Calculated properties

According to LDA, Pt2S2SeTe (space group Cm, No. 8) has a density of electronic states g(E) within roughly 0.2 eV on either side of the Fermi level of 0.243 states/eV per atom.
According to PBEsol, a neutral S interstitial in FeCr2S4 (space group Fd-3m) (28-atom cell) has a density of electronic states g(E) within roughly 0.4 eV on either side of the Fermi level of 0.629 states/eV per atom, a spin polarisation near the Fermi level of 46.31 %, a net magnetic moment of the simulation cell (spin only) of 8.007 μ_B and a largest atomic spin magnetic moment of 2.641 μ_B.
According to PBEsol, 3C-SiC (space group F-43m) has an a of 4.364 Å, a crystal density of 3.203 g/cm^3, a mean nearest-neighbour (NN) spacing of 1.890 Å and a d_min (non-H atoms only) of 1.890 Å. When SiC (F-43m) is measured, a = 4.359 Å (β (fcc)) and the density is 3.17 g/cm³ (zincblende, 300 K).
At the PBEsol level, a neutral Ge vacancy in α-quartz GeO2 (space group P3221) (27-atom cell, O-rich) (remark: doubtful) shows a formation energy E_f of 7.1 eV.
At the PBEsol level, neutral antisite niobium on the tungsten sublattice (Nb_W) in NbTaW2 (space group P2/m, No. 10) (32-atom host supercell) shows an average outward displacement of the defect's nearest neighbors of 0.021 Å and a maximum change in position of a host atom of 0.026 Å.
According to LDA, the (010) surface of β-Ga2Se3 (space group Cc, No. 9) (film 17.5 angstroms in thickness) (remark: doubtful: it includes the strain energy of another functional's geometry) has a surface energy σ of 0.5 J/m².
At the PBEsol level, a neutral silicon vacancy defect (Vac_Si) in Hf3N8Si3 (space group R3, No. 146) (28-atom host supercell) shows a net magnetic moment of the simulation cell (spin only) of 2 μ_B and a largest atomic spin magnetic moment of 0.390 μ_B.
According to PBEsol, Br3Cl3Cs2Pb2 (space group Fmmm, No. 69) has a cell volume per atom of 38 Å³ per atom.
According to LDA, a slab cut parallel to the (10-10) plane of CdTe (thickness ~12 Å, S replacing the outermost Te atoms) has a conduction band minimum below the vacuum level of 4.8 eV.
According to PBEsol+D3, a 2D sheet of Ga4SSe3 (space group Cm, No. 8) (4-layer slab) has an electron effective mass of 0.15 m0.
According to r2SCAN, Ge3Si7Sn2 (space group P3m1, No. 156) has a density of electronic states g(E) within roughly 0.4 eV on either side of the Fermi level of 0.080 states/eV per atom.
At the PBE+D3(BJ) level, Li12Cl9IBr2 (space group C2/m) shows a formation enthalpy of -1.9 eV atom⁻¹.
According to PW91, the (110) surface of rocksalt PbTe (space group Fm-3m, No. 225) (film 18.6 angstroms in thickness) has a conduction band minimum below the vacuum level of 4.0 eV. In the lab, PbTe (Fm-3m) shows an electron affinity of 4.6 eV (photoemission).
According to MACE-MPA-0 (machine-learned potential), the (10-10) surface of MgO6Zn5 (space group P31m, No. 157) (film 4.9 angstroms in thickness) has a surface energy σ of 1.0 J/m².
At the PW91 level, Al2CoCu (space group P4/mmm, No. 123) shows a magnetization M of 0.1 μB per atom.
According to MACE-MPA-0 (machine-learned potential), the (11-20) surface of BrCo2P (space group P-6m2, No. 187) (film 8.0 angstroms in thickness) has a surface energy σ of 0.4 J/m².
According to rSCAN, Re substituting for Mo in TaMoCo6 (space group P4/mmm) (1 in 4) (remark: doubtful: it includes the strain energy of another functional's geometry) has a substitution energy E_sub of 0.2 eV.
At the PBE+rVV10L level, a neutral Mg interstitial in Mg2Zn3O5 (space group R3m) (30-atom cell, from the pure elements) (remark: doubtful: it includes the strain energy of another functional's geometry) shows a formation energy E_f of 0.6 eV.
At the PBEsol level, the (001) surface of SnGe2O6 (space group C2/c) (10.6 Å film) shows a VBM depth below vacuum of 7.2 eV.
According to PBEsol, a neutral potassium vacancy defect (Vac_K) in cubic F3KZn (35-atom host supercell) (remark: doubtful) has a net magnetic moment of the simulation cell (spin only) of 0.003 μ_B and a largest atomic spin magnetic moment of 0.000 μ_B.
According to LDA, FeNaO2 (space group R-3m, No. 166) has an a of 2.865 Å, a length of lattice vector c of 15.25 Å, a crystal density of 5.095 g/cm^3, a mean nearest-neighbour (NN) spacing of 2.010 Å and a minimum interatomic distance of 1.922 Å. As measured, FeNaO2 (R-3m) has a = 3.03, c = 15.96 Å (F5_1 type). As measured, FeNaO2 (phase not stated) has a density of 4.05 g/cm³.
At the PBE level, a neutral selenium vacancy defect (Vac_Se) (site 3 of 6) in HfSe3TaTe (space group Pm, No. 6) (24-atom host supercell) shows a density of electronic states g(E) within roughly 0.4 eV on either side of the Fermi level of 0.418 states/eV per atom.
According to SCAN, the (001) surface of YNbO4 (space group P2/c) (7.9 Å film) has a VBM depth below vacuum of 7.5 eV.
At the PBEsol+D3(BJ) level, corundum-type In2O3 shows a C44 of 58.90 GPa, a Poisson's ratio (Hill) of 0.331, an aggregate compressional wave velocity VP of 5.792 km/s, an isotropic aggregate VS of 2.908 km/s and a Debye characteristic temperature from elastic data of 414.9 K.